We ran r2SCAN on paramontroseite VO<sub>2</sub> (-1.2% equibiaxial strain in (010)) and found that its V/N is 10 Å^3/atom. In experiments on unstrained VO2 (Pnma), the volume is 11.21 Å³/atom (diffraction).

We ran r2SCAN+D3(BJ)-ATM+SOC on Cs<sub>3</sub>LuBrCl<sub>5</sub> [No. 1] and found that its calculated band gap is 5.3 eV.

We ran PBEsol on Cs2TiCl6 [Fm-3m] and found that its V/N is 29 Å^3/atom. Experimentally, Cs2TiCl6 (Fm-3m) has a volume of 29.64 Å³/atom (diffraction).

When Hf<sub>2</sub>Zr<sub>2</sub>O [No. 123] is calculated with HISS, the calculated band gap is 0.0 eV.

When A15 Ti<sub>3</sub>Ir (+1.2% equibiaxial strain in (001)) is calculated with PBEsol (remark: without LO-TO splitting), the highest-frequency Γ mode without LO–TO splitting is 330 cm^-1.

When InGa<sub>2</sub>BSb<sub>4</sub> [No. 160] is calculated with PBEsol, the calculated band gap is 0.0 eV.

We ran PET-OMat-S (machine-learned potential) on Ga<sub>3</sub>BNAs<sub>3</sub> [No. 25] and found that its B<sub>0</sub> is 89 GPa.

When SrCa3Hg2Ge2 [P-4m2] is calculated with PBEsol, the B<sub>0</sub> is 44 GPa.